Crystal & Symmetry & System & experiment & Theory & Remark & Result \\
\hline
sodium antimony disulfide & #12 & -1.5% (001) biaxial strain & unstrained NaSbS2 (P-1): volume 23.95 Å³/atom (diffraction) & PET-OMAD-S (machine-learned potential) & - & average volume per atom 22.1 A^3/atom \\
WGeO$_{4}$ & #123 & under 6 GPa & - & DFT-r2SCAN & - & average volume per atom 9.4 A^3/atom \\
Ca$_{2}$LiNaCl$_{6}$ & #146 & - & - & PET-OMat-S (machine-learned potential) & - & formation energy -2.32 eV/atom \\
Zr$_{4}$HfC$_{4}$O & #139 & - & - & SevenNet-l3i5 (machine-learned potential) & - & bulk modulus B 248 GPa \\
Pt$_{2}$IrSi$_{4}$ & #12 & - & - & vdW-DF-C09 & - & calculated band gap E$_{g}$ 0.00 eV \\
InTi$_{2}$Hf$_{2}$ & #47 & +2% (001) biaxial strain & - & DFT-r2SCAN & doubtful & E$_{strained}$ − E$_{unstrained}$ 7.644 meV per atom \\
AlZnY & #194 & -3.6% (0001) biaxial strain & - & DFT-r2SCAN & - & unit-cell edge length a 4.266 angstrom; lattice constant c 7.597 angstrom; calculated density 5.027 g/cm³; mean nearest-neighbour distance 2.679 angstrom; shortest Al nearest-neighbour distance 2.463 angstrom; longest Al–X distance (X = first-shell neighbor) 2.463 angstrom \\
Rb$_{3}$CsP$_{2}$Br$_{10}$ & #25 & under 0.5 GPa & - & DFT-HSE06 & doubtful & effective mass of electrons 0.61 m_e \\
Zr2MoGe2 & P4/mbm & +2% biaxial strain in the (100) plane & - & PBEsol+DMFT & - & long-time d-shell moment in the paramagnet (maximum over sites) 0.116 μ_B; largest unscreened (instantaneous) d-shell local moment 1.744 μ_B; QP mass enhancement 1.065 \\
CdHg2ZnTe4 & R3m & - & - & DFT-HSE06 & - & calculated E$_{g}$ (direct) 0.684 eV \\
Bi$_{2}$Ba$_{5}$OS & #123 & - & - & DFT-PBEsol & - & average volume per atom 36.0 A^3/atom \\
AlFeRuRe & #216 & - & - & optPBE-vdW & - & bulk modulus B 230 GPa \\